First-principles data

HSE06 gives LaZnAl (P63mc) (remark: doubtful: it includes the strain energy of another functional's geometry) a formation energy of -0.50 eV/atom.
WC gives trigonal CaMn2Bi2 intermetallic (P-3m1) (remark: not the ground state) a volume of 27.3 Å³/atom.
GGA-PBEsol gives rhombohedral MgZn4SSe4 (R3m) a formation energy of -0.78 eV/atom.
vdW-DF predicts that orthorhombic aluminum bismuth sulfide AlBiS (Cmc21) (-1% biaxial strain in the (001) plane) (remark: doubtful) has an energy relative to the unstrained cell of 1.375 meV/atom.
EAM (force field) predicts that orthorhombic PtNi intermetallic (Pmmn) has a shear modulus (Hill average) of 51.33 GPa, a Young's modulus (Hill average) of 142.2 GPa, a Poisson's ratio (Hill average) of 0.385, a longitudinal speed of sound in a polycrystal of 4.071 km/s, a transverse speed of sound in a polycrystal of 1.758 km/s and an elastic Debye temperature of 253.6 K.
GGA-PBEsol predicts that Na5CoSeO2 (P4/mmm) has a net magnetic moment of 0.22 μB/atom.
optB88-vdW gives VHf2SSe5 (Cm) a density of states within about 0.2 eV of the Fermi level of 0.491 states/eV per atom, a spin polarisation near the Fermi level of 80.57 % and a largest spin moment on one atom of 1.229 μB.
SevenNet-0 (machine-learned potential) predicts that TiNbCo2Si4 (P-4m2) has a shear modulus (Hill average) of 38.81 GPa, a Young's modulus (Hill average) of 108.7 GPa, an elastic constant C11 of 209.5 GPa, an elastic constant C12 of 191.1 GPa, an elastic constant C13 of 144.5 GPa and an elastic constant C33 of 269.6 GPa.
LAK predicts that CaMoF6 (Fm-3m) (remark: doubtful: it includes the strain energy of another functional's geometry) has a formation energy of -3.37 eV/atom.
HSE06 predicts that NaLi2AgI4 (Aem2) has an energy relative to the I-42m order of -1.052 meV/atom.
PET-OMat-S+D3(BJ) (machine-learned potential) predicts that C14H8Se2 (Pbca) has a volume of 11.5 Å³/atom. Measurements on C14H8Se2 (Pbca) find a volume of 11.95 Å³/atom (293 K, diffraction).
r2SCAN+D3(BJ) gives orthorhombic CF4 (Fdd2) a density of 2.330 g/cm³, a mean distance to the nearest neighbour of 1.333 Å, a lattice constant a of 8.433 Å, a lattice constant b of 14.36 Å, a lattice constant c of 4.145 Å and a mean distance from the F site to its first shell of neighbours of 1.333 Å.